Simulation summary

When rhombohedral NaRb$_{2}$TlF$_{6}$ (R$\bar{3}$) (-1.5% biaxial strain in the (0001) plane) is calculated with hybrid DFT (HSE06), the calculated direct band gap is 5.715 eV. When tetragonal LaZr$_{2}$Ir$_{2}$ (I4/mmm) is calculated with DFT-PBEsol, the electronic density of states near the Fermi level (within about 0.2 eV) is 0.726 states/eV per atom, the Hill shear modulus is 32.97 GPa, the Hill Young's modulus E$_{H}$ is 91.52 GPa, the elastic stiffness coefficient c$_{11}$ is 190.3 GPa, the elastic stiffness coefficient c$_{12}$ is 108.3 GPa and the elastic stiffness coefficient c$_{13}$ is 112.0 GPa. When hexagonal ZrGa$_{2}$ (P6/mmm) is calculated with rMS-RPBEl, the calculated E$_{gap}$ is 0.00 eV. When tetragonal Tl$_{2}$HSBr (P4mm) is calculated with DFT (r2SCAN), the effective mass of electrons is 0.29 m₀. When monoclinic Ba$_{3}$SrZn$_{2}$P$_{2}$Sb$_{2}$ (Pm) (on the lattice of Ba3SrZn2As2Sb2) is calculated with r²SCAN+SOC, the calculated direct band gap is 0.805 eV. We ran DFT (r2SCAN) on BeCdSi2As4 (I-4) (remark: without LO-TO splitting) and found that its highest Γ-point phonon frequency is 472 cm-1. When rhombohedral ScSbNi$_{2}$O$_{6}$ (R3) (-1.5% biaxial strain in the (11-20) plane) is calculated with PBEsol+SOC (remark: not the ground state), the largest single-site spin moment (m$_{max}$) is 1.543 μB and the maximum absolute local orbital moment is 0.133 μB. When unstrained ScSbNi2O6 (R3) is measured, the ordered moment is 1.72 μB (for Ni, 4 K, neutron powder diffraction). We ran hybrid DFT (HSE06) on orthorhombic BaSn$_{2}$ (Pnma) (remark: doubtful) and found that its calculated direct band gap is 0.704 eV. We ran DFT (LDA) on CaZn2P (Cm) and found that its electronic density of states near the Fermi level (within about 0.2 eV) is 0.279 states/eV per atom, its average band velocity magnitude at E$_{F}$ is 6.025 10⁵ m/s, its ħω_p (directional average) is 3.955 eV and its direction-averaged ρλ is 21.46 10⁻¹⁶ Ω m². When hexagonal Zr$_{2}$N$_{2}$Se (P6$_{3}$/mmc) is calculated with SevenNet-0 (machine-learned potential), the V/N is 15.6 Å³ per atom. When half-Heusler TiPtGe (F-43m) (+0.8% biaxial strain in the (001) plane) is calculated with AM05, the energy relative to the unstrained structure is 1.268 meV atom⁻¹ and the average of the two in-plane principal stresses (tension taken as positive) is 1.498 GPa. We ran DFT-PBEsol on orthorhombic ZnCd$_{3}$SeTe$_{3}$ (Pmm2) and found that its harmonic average of the effective mass of holes over crystal directions is 0.142 m₀, its Hill shear modulus is 16.01 GPa, its Hill Young's modulus E$_{H}$ is 43.02 GPa, its Poisson's ratio from the Hill-averaged bulk and shear moduli is 0.343 and its v$_{L}$ (polycrystal) is 3.401 km/s. When cubic MnFe$_{5}$ (F$\bar{4}$3m) (at 5 GPa) is calculated with r²SCAN+rVV10, the electronic density of states near the Fermi level (within about 0.2 eV) is 0.388 states/eV per atom, the spin polarization near the Fermi level is 52.52 % and the largest single-site spin moment (m$_{max}$) is 3.559 μB. When RbAgZnO2 (I4mm) is calculated with BLYP, the V/N is 20.9 Å³ per atom. When orthorhombic Zr$_{2}$MgAl (Pmmm) is calculated with SevenNet-0 (machine-learned potential) (remark: doubtful: it relaxed to a cell whose proportions differ from the given one's by over 8%; without LO-TO splitting), the highest Γ-point phonon frequency is 235 cm-1. We ran DFT-PBEsol on tetragonal Ba$_{3}$Sr (I4/mmm) and found that its ρ$_{0λ}$ within the basal plane is 29.75 10⁻¹⁶ Ω m² and its c-axis resistivity–mean free path product is 25.41 10⁻¹⁶ Ω m². We ran DFT-PBEsol on Ta2ZrTiN4 (P3m1) and found that its formation energy per atom is -1.55 eV per atom. When tetragonal Hf$_{2}$Sn$_{2}$O (P4/mmm) is calculated with DFT (r2SCAN), the minimum optical phonon frequency ω$_{min}$ at the Γ point (imaginary modes negative) is 25.99 cm-1. When orthorhombic W$_{2}$CSi (Pmm2) is calculated with WC, the formation energy per atom is 0.06 eV per atom. When BeZnS2 (P3m1) (-3% uniaxial strain along [1-100], other dimensions held) is calculated with WC, the energy relative to the unstrained structure is 7.513 meV atom⁻¹ and the axial stress under uniaxial loading (tensile positive) is -4.529 GPa. When rhombohedral TiPdS$_{2}$ (R$\bar{3}$m) is calculated with DFT-PBEsol (remark: without LO-TO splitting), the highest Γ-point phonon frequency is 468 cm-1. When tetragonal MoSnS$_{4}$ (I$\bar{4}$) (on the lattice of HfSnS4) is calculated with GW (G0W0 from HSE06) (remark: doubtful), the calculated E$_{gap}$ is 0.63 eV. When cubic Li$_{3}$Ga (Fm$\bar{3}$m) (at 3 GPa) is calculated with BEEF-vdW (remark: doubtful: the result may have an error that comes from the set-up or the analysis; without LO-TO splitting), the highest Γ-point phonon frequency is 485 cm-1. When orthorhombic Mg$_{2}$NiO$_{3}$ (Immm) (-1% uniaxial strain along [100]) is calculated with r²SCAN+rVV10, the V/N is 9.1 Å³ per atom. When monoclinic Ag$_{3}$InGa$_{2}$S$_{6}$ (C2/m) is calculated with hybrid DFT (HSE06) (remark: doubtful: it includes the strain energy of another functional's geometry), the energy relative to the composition-weighted average of AgGaS$_{2}$ and AgInS$_{2}$ in their R$\bar{3}$m forms is 8.107 meV atom⁻¹. We ran DFT-PBEsol on SnCuLa3Se7 (P63, hexagonal) (-3% [11-20] uniaxial strain) (remark: without LO-TO splitting) and found that its highest Γ-point phonon frequency is 253 cm-1. We ran PET-MAD-S 1.6 (machine-learned potential) on trigonal SrMgNI (P$\bar{3}$m1) and found that its Hill shear modulus is 26.85 GPa, its Hill Young's modulus E$_{H}$ is 69.21 GPa, its elastic stiffness coefficient c$_{11}$ is 104.3 GPa, its elastic stiffness coefficient c$_{12}$ is 42.39 GPa, its elastic stiffness coefficient c$_{13}$ is 21.72 GPa and its elastic stiffness coefficient c$_{33}$ is 111.8 GPa. We ran hybrid DFT (HSE06) on Zn2Sb2O7 (C2/c) (on the lattice of Zn2V2O7) and found that its calculated direct band gap is 2.665 eV. When hexagonal FeGa$_{2}$Si (P6$_{3}$/mmc) (-1.2% biaxial strain in the (0001) plane) is calculated with vdW-DF3-opt1, the electronic density of states near the Fermi level (within about 0.2 eV) is 0.429 states/eV per atom, the energy relative to the unstrained structure is 4.559 meV atom⁻¹ and the average of the two in-plane principal stresses (tension taken as positive) is -4.057 GPa. We ran TASK on cubic Rb$_{2}$SiH$_{6}$ (Fm$\bar{3}$m) and found that its calculated direct band gap is 4.787 eV. We ran vdW-DF3-opt2 on B2 PdAl (Pm$\bar{3}$m) and found that its electronic density of states near the Fermi level (within about 0.4 eV) is 0.319 states/eV per atom. When Zn2GeSiP4 (I-4) is calculated with DFT-PBEsol (remark: doubtful), the average high-frequency dielectric constant is 11.54 and the isotropically averaged refractive index n(λ → ∞) is 3.398.